Simulation summary

Task: estimate the DFT (PBEsol) result for calcium tin sulfide (CaSn$_2$S$_3$) (space group P$\bar{3}$m1).
Answer: bulk elastic modulus 61 GPa

Task: estimate the DFT (r2SCAN) result for lithium cadmium iodide (Li$_2$CdI$_4$) (space group P$\bar{4}$2m) (+1.2% (001) biaxial strain).
Answer: ε(0) 5.6

Task: estimate the MACE-MPA-0 (machine-learned potential) result for AgCuZnGeTe$_4$ (space group I$\bar{4}$).
Answer: bulk elastic modulus 40 GPa

Q: What does BEEF-vdW give for LaClBrI (space group R3m)?
A: The atomic volume is 37.9 Å³ per atom.

Task: estimate the MS-B86bl result for Mg3Cd (space group Pm-3m) (remark: doubtful).
Answer: mean Fermi speed 10.45 10⁵ m/s

Q: What does hybrid DFT (HSE06) give for SrCaAl2Si2O8F2 (space group C2) (-2.25% biaxial strain in the (010) plane)?
A: The calculated band gap E$_g$ is 7.35 eV.

Q: What does hybrid DFT (HSE06) give for intermetallic WMn$_2$Ga (space group Fm$\bar{3}$m)?
A: The total magnetic moment per atom is 1.41 Bohr magnetons per atom.

Task: estimate the hybrid DFT (HSE06) result for ordered Ga$_{0.625}$Al$_{0.375}$Sb$_{0.5}$As$_{0.5}$ (space group Amm2).
Answer: calculated minimum direct band gap 0.918 eV

Task: estimate the PET-OMat-S (machine-learned potential) result for intermetallic Ag$_4$SnBi (space group P4/mmm).
Answer: atomic volume 21.5 Å³ per atom

Q: What does DFT (r2SCAN) give for ordered In$_{0.5}$Ga$_{0.5}$YN$_2$ (space group R3m)?
A: The lowest zone-centre optic mode frequency (negative when imaginary) is 44.38 cm⁻¹.

Task: estimate the DFT (r2SCAN) result for intermetallic HfNiCuIn (space group F$\bar{4}$3m).
Answer: enthalpy of formation -0.34 eV/atom

Task: estimate the optPBE-vdW result for intermetallic CaPtZn$_2$ (space group P4/mmm) (remark: doubtful).
Answer: mean Fermi speed 7.690 10⁵ m/s

Q: What does CHGNet 0.3.0 (machine-learned potential) give for CoNiO3 (space group R-3)?
A: The atomic volume is 9.4 Å³ per atom.

Q: What does DFT (PBEsol) give for ZrNbRe2 (space group P4/mmm, #123)?
A: The density of states within about 0.2 eV of the Fermi energy is 0.588 states/eV per atom and the mean Fermi speed is 5.524 10⁵ m/s.

Task: estimate the PET-OMat-S (machine-learned potential) result for intermetallic ZrNiZnAl (space group P$\bar{3}$m1).
Answer: bulk elastic modulus 117 GPa

Q: What does DFT (r2SCAN) give for Sc$_2$O$_3$ (scandium oxide) (space group R$\bar{3}$)?
A: The lowest zone-centre optic mode frequency (negative when imaginary) is 194.9 cm⁻¹, the average high-frequency dielectric constant is 4.190, the mean long-wavelength refractive index is 2.047 and the extraordinary minus ordinary refractive index is -0.131.
Experimentally, Sc2O3 (Ia-3) has an electronic permittivity of 4 (from n squared) and a refractive index of 1.9943 (single crystal, at 589.3 nm, small-prism refractometry).

Task: estimate the r²SCAN+rVV10 result for PbCu2O2 (space group I41/amd).
Answer: electron effective mass 0.35 m_e

Task: estimate the DFT (r2SCAN) result for indium scandium oxide (InScO$_3$) (space group R3c).
Answer: atomic volume 12.3 Å³ per atom

Task: estimate the PET-MAD-S 1.6 (machine-learned potential) result for rubidium potassium indium fluoride (RbKInF$_5$) (space group Pmmm).
Answer: atomic volume 20.1 Å³ per atom

Q: What does HISS give for Li2O (space group Pnma) (-0.5% uniaxial strain along [010])?
A: The calculated minimum direct band gap is 8.660 eV.

Q: What does DFT (PBEsol) give for SrAs$_2$O$_6$ (space group P$\bar{3}$1m)?
A: The average high-frequency dielectric constant is 3.535, the mean long-wavelength refractive index is 1.880 and the extraordinary minus ordinary refractive index is -0.179.

Q: What does BEEF-vdW give for intermetallic Mg$_2$RhAl$_2$In (space group C2/m)?
A: The density of states within about 0.4 eV of the Fermi energy is 0.375 states/eV per atom.

Task: estimate the PBEsol+DMFT result for VRhGe (space group F-43m).
Answer: largest lasting magnetic moment of any d shell in the paramagnetic regime 0.047 μB and highest instantaneous on-site magnetic moment of the d electrons 1.876 μB

Task: estimate the PET-OMAD-S (machine-learned potential) result for lithium vanadium fluoride (LiVF$_6$) (space group C2/m) (uniaxially strained by +2.4% along [001], zero transverse strain).
Answer: E$_{strained}$ − E$_{unstrained}$ 0.669 meV atom⁻¹ and uniaxial tensile stress (negative in compression) 0.691 GPa